We ran rev-vdW-DF2 on face-centered cubic palladium (remark: only collinear orders in a small cell were searched) and found that its net moment m per formula unit is 0.23 Bohr magnetons and its maximum on-site magnetic moment is 0.23 Bohr magnetons. We ran optB88-vdW//rev-vdW-DF2 on Ni4N (space group Pm-3m) (remark: only collinear orders in a small cell were searched) and found that its net moment m per formula unit is 1.32 Bohr magnetons and its maximum on-site magnetic moment is 0.63 Bohr magnetons. We ran rev-vdW-DF2 on CdCl2-type cobalt chloride (remark: open d shells are described poorly without a U; only collinear orders in a small cell were searched) and found that its net moment m per formula unit is 0.00 Bohr magnetons and its maximum on-site magnetic moment is 2.50 Bohr magnetons. When it is measured, the ordered moment is 3.1 μB (rhombohedral, for Co, neutron diffraction). When ReO3-type titanium trifluoride is calculated with RPBE//rev-vdW-DF2 (remark: open d shells are described poorly without a U; only collinear orders in a small cell were searched), the net moment m per formula unit is 1 Bohr magnetons and the maximum on-site magnetic moment is 0.92 Bohr magnetons. We ran rev-vdW-DF2 on trigonal Ni₂H (space group P3̄m1) (remark: only collinear orders in a small cell were searched) and found that its net moment m per formula unit is 0.29 Bohr magnetons and its maximum on-site magnetic moment is 0.14 Bohr magnetons. We ran rev-vdW-DF2 on orthorhombic iridium tetrafluoride (IrF₄) (space group Fdd2) (remark: open d shells are described poorly without a U; only collinear orders in a small cell were searched) and found that its net moment m per formula unit is 1 Bohr magnetons and its maximum on-site magnetic moment is 0.65 Bohr magnetons. When Magnéli phase Ti₇O₁₃ is calculated with rev-vdW-DF2 (remark: has imaginary modes; open d shells are described poorly without a U; only collinear orders in a small cell were searched), the net moment m per formula unit is 0.96 Bohr magnetons and the maximum on-site magnetic moment is 0.26 Bohr magnetons. When Co2B (space group I4/mcm) is calculated with r2SCAN+rVV10//rev-vdW-DF2 (remark: only collinear orders in a small cell were searched), the net moment m per formula unit is 2.69 Bohr magnetons and the maximum on-site magnetic moment is 1.37 Bohr magnetons. Experimentally, Co2B (I4/mcm) has an ordered moment of 0.76 μB (tetragonal I4/mcm, for Co, magnetization). We ran r2SCAN+rVV10//rev-vdW-DF2 on Magnéli phase tetravanadium heptoxide (remark: open d shells are described poorly without a U; only collinear orders in a small cell were searched) and found that its net moment m per formula unit is 6 Bohr magnetons and its maximum on-site magnetic moment is 1.59 Bohr magnetons. When Ti4O7 (space group P-1) is calculated with optB88-vdW//rev-vdW-DF2 (remark: open d shells are described poorly without a U; only collinear orders in a small cell were searched), the net moment m per formula unit is 0.66 Bohr magnetons and the maximum on-site magnetic moment is 0.24 Bohr magnetons.